Simulation summary

Q: What does r2SCAN give for Hf$_{3}$Al$_{4}$B$_{2}$ in R32?
A: The electronic density of states near the Fermi level (within about 0.4 eV) is 0.139 states/eV per atom and the Γ-point frequency of the computational cell's topmost phonon branch is 618.6 cm-1.

Task: estimate the LDA result for WHf3Se8 in P-6m2.
Answer: electronic density of states near the Fermi level (within about 0.4 eV) 0.255 states/eV per atom

Task: estimate the r2SCAN result for Ge$_{3}$Sn$_{4}$ in R3m.
Answer: electronic density of states near the Fermi level (within about 0.4 eV) 0.078 states/eV per atom

Task: estimate the vdW-DF3-opt2 result for Pt$_{4}$CuAgGa$_{2}$ in Cmmm.
Answer: electronic density of states near the Fermi level (within about 0.4 eV) 0.258 states/eV per atom

Q: What does LDA give for Ca$_{2}$LaAl$_{9}$ in R$\bar{3}$m?
A: The electronic density of states near the Fermi level (within about 0.4 eV) is 0.456 states/eV per atom.

Task: estimate the PBEsol result for Ta2V2Si4SbP3 in I4mm.
Answer: electronic density of states near the Fermi level (within about 0.4 eV) 0.275 states/eV per atom, polycrystalline shear modulus in the Voigt-Reuss-Hill approximation 107.1 GPa, Young's modulus (Voigt–Reuss–Hill average) 265.7 GPa, Γ-point frequency of the computational cell's topmost phonon branch 524.7 cm-1, mixing enthalpy with respect to P4mm TaVSi$_{2}$Sb$_{2}$ and P4mm TaVSi$_{2}$P$_{2}$ 80.48 meV atom⁻¹ and ν$_{H}$ 0.240

Q: What does vdW-DF give for Pd$_{3}$TeSe in R3?
A: The electronic density of states near the Fermi level (within about 0.4 eV) is 0.501 states/eV per atom and the mixing enthalpy with respect to R32 Pd$_{3}$Te$_{2}$ and R32 Pd$_{3}$Se$_{2}$ is -4.486 meV atom⁻¹.

Task: estimate the HSEsol+SOC result for W$_{2}$TiMoSe$_{8}$ in Pmm2 ([010], [100] shear strain component = +1.5%).
Answer: electronic density of states near the Fermi level (within about 0.4 eV) 0.199 states/eV per atom

Task: estimate the PBEsol result for Hf2ZrNb6Mo3 in Cmmm.
Answer: electronic density of states near the Fermi level (within about 0.4 eV) 1.163 states/eV per atom, polycrystalline shear modulus in the Voigt-Reuss-Hill approximation 47.77 GPa, Young's modulus (Voigt–Reuss–Hill average) 130.8 GPa, Γ-point frequency of the computational cell's topmost phonon branch 232.2 cm-1, mixing enthalpy with respect to P4/mmm HfNb$_{2}$Mo and P4/mmm ZrNb$_{2}$Mo 0.733 meV atom⁻¹ and ν$_{H}$ 0.369

Q: What does PBEsol give for CrRu$_{2}$ in I4/mmm?
A: The electronic density of states near the Fermi level (within about 0.4 eV) is 1.275 states/eV per atom, the polycrystalline shear modulus in the Voigt-Reuss-Hill approximation is 151.3 GPa, the Young's modulus (Voigt–Reuss–Hill average) is 391.2 GPa, the Γ-point frequency of the computational cell's topmost phonon branch is 275.6 cm-1, the ν$_{H}$ is 0.293 and the speed of sound (longitudinal, polycrystalline) is 6.846 km s⁻¹.

Task: estimate the r2SCAN-L result for BaSrFe4P2As2 in Amm2.
Answer: electronic density of states near the Fermi level (within about 0.4 eV) 0.723 states/eV per atom and mixing enthalpy with respect to I4mm SrFe$_{2}$PAs and I4mm BaFe$_{2}$PAs 9.385 meV atom⁻¹

Task: estimate the PBEsol+SOC result for FeNiAs in P$\bar{6}$2m (remark: not the ground state).
Answer: electronic density of states near the Fermi level (within about 0.4 eV) 0.925 states/eV per atom, largest on-site spin moment 2.258 Bohr magnetons and maximum absolute local orbital moment 0.068 Bohr magnetons

Q: What does SG4 give for HfScTa$_{2}$Ga$_{2}$ in Imma?
A: The electronic density of states near the Fermi level (within about 0.4 eV) is 0.772 states/eV per atom.

Q: What does PBEsol give for Ag$_{2}$B in Fm$\bar{3}$m?
A: The electronic density of states near the Fermi level (within about 0.4 eV) is 0.399 states/eV per atom.

Task: estimate the r2SCAN result for GeSn$_{2}$Si in Cm.
Answer: electronic density of states near the Fermi level (within about 0.4 eV) 0.077 states/eV per atom, Γ-point frequency of the computational cell's topmost phonon branch 361.2 cm-1 and mixing enthalpy with respect to Cmme GeSi$_{3}$ and Cmme GeSn$_{3}$ 72.08 meV atom⁻¹

Q: What does PBEsol give for Hf$_{4}$RhAg in P4/mmm?
A: The electronic density of states near the Fermi level (within about 0.4 eV) is 0.598 states/eV per atom and the Γ-point frequency of the computational cell's topmost phonon branch is 176.4 cm-1.

Q: What does rSCAN give for Mo2Ru2CoIrSi6 in Fmm2?
A: The electronic density of states near the Fermi level (within about 0.4 eV) is 0.425 states/eV per atom.

Q: What does r2SCAN give for LaPdInGa$_{2}$ in F222?
A: The electronic density of states near the Fermi level (within about 0.4 eV) is 0.441 states/eV per atom.

Q: What does PBEsol+SOC give for VAu4 in C2/m?
A: The electronic density of states near the Fermi level (within about 0.4 eV) is 0.764 states/eV per atom, the largest on-site spin moment is 1.916 Bohr magnetons and the maximum absolute local orbital moment is 0.086 Bohr magnetons.
Experiment gives VAu4 (I4/m) an ordered moment of 1 μB (for V, pulsed-field magnetization).

Task: estimate the LDA result for CoNiMn$_{2}$ in P4/mmm.
Answer: electronic density of states near the Fermi level (within about 0.4 eV) 1.008 states/eV per atom, spin polarization near E$_{F}$ 21.65 % and largest on-site spin moment 3.101 Bohr magnetons

Task: estimate the r2SCAN+SOC result for Mo$_{4}$S$_{7}$Te in R3m.
Answer: electronic density of states near the Fermi level (within about 0.4 eV) 0.593 states/eV per atom

Q: What does WC give for BaSrBeAs2 in Cm?
A: The electronic density of states near the Fermi level (within about 0.4 eV) is 0.131 states/eV per atom.

Task: estimate the LDA result for V$_{5}$Mo in P2/m.
Answer: electronic density of states near the Fermi level (within about 0.4 eV) 1.382 states/eV per atom

Task: estimate the BEEF-vdW result for ZrTi5Zn2In4 in I4mm.
Answer: electronic density of states near the Fermi level (within about 0.4 eV) 0.969 states/eV per atom and mixing enthalpy with respect to P4/mmm Zr$_{3}$ZnIn$_{2}$ and P4/mmm Ti$_{3}$ZnIn$_{2}$ 4.812 meV atom⁻¹

Q: What does r2SCAN give for dihafnium silicide in I4/mcm (remark: doubtful)?
A: The electronic density of states near the Fermi level (within about 0.4 eV) is 0.361 states/eV per atom.

Q: What does WC give for Ir2CdAl in Cmmm?
A: The electronic density of states near the Fermi level (within about 0.4 eV) is 0.471 states/eV per atom.

Task: estimate the r2SCAN result for HfTi$_{3}$Ga$_{4}$Sb$_{4}$ in I4mm.
Answer: electronic density of states near the Fermi level (within about 0.4 eV) 0.732 states/eV per atom

Q: What does r2SCAN give for Ta$_{2}$PdRu$_{5}$Si$_{4}$ in I4/mmm?
A: The electronic density of states near the Fermi level (within about 0.4 eV) is 0.415 states/eV per atom and the Γ-point frequency of the computational cell's topmost phonon branch is 402.8 cm-1.

Task: estimate the r2SCAN+SOC result for Zr3Ti3Ge2Si in P-62m.
Answer: electronic density of states near the Fermi level (within about 0.4 eV) 0.641 states/eV per atom

Q: What does r2SCAN give for Nb$_{4}$VCrMn$_{6}$ in I4/mmm?
A: The electronic density of states near the Fermi level (within about 0.4 eV) is 0.666 states/eV per atom, the Γ-point frequency of the computational cell's topmost phonon branch is 318.4 cm-1 and the mixing enthalpy with respect to P4/mmm Nb$_{2}$VMn$_{3}$ and P4/mmm Nb$_{2}$CrMn$_{3}$ is -0.995 meV atom⁻¹.

Task: estimate the PBEsol result for BaCaSr$_{2}$Au$_{8}$ in C2/m.
Answer: electronic density of states near the Fermi level (within about 0.4 eV) 0.353 states/eV per atom and Γ-point frequency of the computational cell's topmost phonon branch 163.4 cm-1

Task: estimate the HISS result for D019 MoCo3 in P63/mmc.
Answer: electronic density of states near the Fermi level (within about 0.4 eV) 0.415 states/eV per atom, spin polarization near E$_{F}$ 0.83 % and largest on-site spin moment 2.281 Bohr magnetons